Experiment gives unstrained W18O49 (P2/m) a volume of 13.13 Å³/atom (diffraction). According to HSE12, monoclinic W18O49 ((001)-plane biaxial strain: +1.5%) has a mean atomic volume of 13.3 Å³/atom.
At the PBEsol level, Ag2MgI4 (space group Cmmm) shows a mean atomic volume of 30.6 Å³/atom.
In experiments on C4H10Cl2N6O4Zn (P21/c), the volume is 10.23 Å³/atom (diffraction). According to r2SCAN, C4H10Cl2N6O4Zn (space group P2_1/c) has a mean atomic volume of 10.4 Å³/atom.
At the rev-vdW-DF2 level, Hf3PtS2Se6 (space group P2/m) (-0.5% uniaxial strain along [010]) shows a mean atomic volume of 23.3 Å³/atom.
According to GAM, Mo4IrRhCu2 (space group P4/mmm) (-1.5% biaxial strain in the (001) plane) has a mean atomic volume of 14.2 Å³/atom.
At the SevenNet-0 (machine-learned potential) level, K2Zn3Cd5P2As4 (space group Fmm2) shows a mean atomic volume of 24.2 Å³/atom.
At the GAM level, TiNbCo2Cu (space group Ama2) shows a mean atomic volume of 13.8 Å³/atom.
According to vdW-DF3-opt2, GeSb4Se7 (space group P-3m1) (at 8 GPa) has a mean atomic volume of 22.9 Å³/atom.
At the SevenNet-l3i5 (machine-learned potential) level, PbTi2SnO6 (space group Fm-3m) (at 2 GPa) shows a mean atomic volume of 12.3 Å³/atom.
Experiment gives NbRh (P4/mmm) a volume of 15.38 Å³/atom (diffraction). According to r2SCAN, NbRh (space group Cmmm) has a mean atomic volume of 15.7 Å³/atom.
According to LDA, Cu2GeSeS2 (space group Cc) has a mean atomic volume of 18.9 Å³/atom.
According to r2SCAN+rVV10, W4S2Se5Te (space group P3m1) has a mean atomic volume of 20.5 Å³/atom.
Experiment gives MgS (Fm-3m) a volume of 17.61 Å³/atom (diffraction). At the PBEsol level, NiAs-type MgS (space group P63/mmc) shows a mean atomic volume of 17.5 Å³/atom.
At the r2SCAN+D3(BJ) level, HfMo2Se8 (space group P-3m1) shows a mean atomic volume of 28.3 Å³/atom.
When C16H30Si2 (P-1) at ambient pressure is measured, the volume is 9.78 Å³/atom (178 K, diffraction). At the HSE06+D3(BJ) level, C16H30Si2 (space group P-1) (at 0.5 GPa) shows a mean atomic volume of 8.7 Å³/atom.
In the lab, TiO2 (I41/amd) shows a volume of 12.01 Å³/atom (diffraction). At the Buckingham (force field) level, anatase (TiO2) shows a mean atomic volume of 11.3 Å³/atom.